Computed values

Within r2SCAN+rVV10, PbGe5Se6 (P-62m) is found to have an atomic volume of 23.4 Å^3/atom.
YLu7C3N (Cm) was studied in PET-MAD-S 1.6 (machine-learned potential), where its atomic volume equals 20.7 Å^3/atom.
monoclinic ordered Sn₀.₅Si₀.₅STe (P2₁, #4) was studied in DFT-LDA, where its atomic volume equals 28.7 Å^3/atom.
tetragonal GaO (gallium monoxide) (P4₁2₁2, #92) was studied in r2SCAN+SOC, where its atomic volume equals 16.0 Å^3/atom.
orthorhombic ordered Hf₀.₅Zr₀.₂₅Ti₀.₂₅O₂ (Imm2, #44) was studied in GGA-PBEsol, where its atomic volume equals 11.9 Å^3/atom.
monoclinic ordered WS₁.₅Te₀.₂₅Se₀.₂₅ (Pm, #6) was studied in rev-vdW-DF2, where its atomic volume equals 19.3 Å^3/atom.
CsH2AsO4 (Fdd2) was studied in HSE06 hybrid DFT, where its atomic volume equals 16.3 Å^3/atom. When CsH2AsO4 (Fdd2) is measured, the volume is 15.72 Å³/atom (diffraction).
tetragonal FeH₄Rb₂ (I4/mmm, #139) was studied in MACE-MPA-0 (machine-learned potential), where its atomic volume equals 20.9 Å^3/atom.